- Al<sub>7</sub>P<sub>5</sub>Sb<sub>2</sub> [R3m]: PBEsol energy of formation -0.38 eV/atom
- AgCs<sub>3</sub>Br<sub>4</sub> [Pm-3m]: PBEsol (remark: doubtful) hole mass (harmonic mean over directions) 1.264 m_e
- TiNbGe [I4/mmm]: MS-PBEl density of states within about 0.2 eV of the Fermi level 0.595 states/eV per atom
- Rb2Cu2HfS4 [C222], +3% uniaxial strain along [001]: r2SCAN volume 24.7 Å³/atom
- PbHgAg<sub>2</sub>Se<sub>2</sub>Te<sub>2</sub> [Fmm2]: PBEsol elastic Debye temperature 130.7 K
- ordered ZrZnGa<sub>0.5</sub>Al<sub>0.5</sub> [P-6m2]: HSE06 volume 17.4 Å³/atom
- Al2CO [R-3m], at 3 GPa: r2SCAN lattice constant a 3.046 Å, lattice constant c 29.07 Å, density 3.496 g/cm³, mean distance to the nearest neighbour 1.938 Å, shortest distance from O to its first shell of neighbours 1.875 Å, longest distance from O to its first shell of neighbours 1.982 Å; vs expt.: Al2CO (wurtzite, P63mc) at ambient pressure: density 3.09 g/cm³ (X-ray density)
- Ti<sub>6</sub>Si<sub>2</sub>C [P-62m]: r²SCAN+SOC density of states within about 0.2 eV of the Fermi level 0.363 states/eV per atom
- ordered Cd<sub>0.6</sub>Zn<sub>0.4</sub>S<sub>0.8</sub>Se<sub>0.2</sub> [R3m]: r²SCAN+D3(BJ)-ATM mean electron mass 0.15 m_e
- GaAuYHg [F-43m], cell parameters taken from MgYAuGa: WC theoretical band gap 0.00 eV
- HgCu<sub>2</sub>GeS<sub>2</sub>Se<sub>2</sub> [Fmm2]: HLE17 theoretical smallest direct gap 0.453 eV
- W3S8O [Cmmm]: PET-MAD-S 1.6 (machine-learned potential) (remark: doubtful: the cell and its end members may not have kept one structure) energy of mixing from WO3 and WS3 in the P6/mmm structure 164.6 meV/atom
- Ga<sub>4</sub>SrO<sub>7</sub> [C2/c], uniaxial [001] strain of +0.8%: HSE06 volume 14.4 Å³/atom; vs expt.: unstrained Ga4SrO7 (C2/c): volume 14.11 Å³/atom (diffraction)
- Ir<sub>3</sub>Rh<sub>3</sub>V<sub>2</sub> [P-6m2]: r2SCAN phonon-limited resistivity at 300 K 12.2 μΩ cm
- m-lanthanum niobate, uniaxial [001] strain of -1.6%: PBEsol energy relative to the unstrained cell 1.678 meV/atom, uniaxial stress, positive in tension -2.501 GPa
- BaCd3O4 [Cmmm]: MACE-MPA-0 (machine-learned potential) volume 19.2 Å³/atom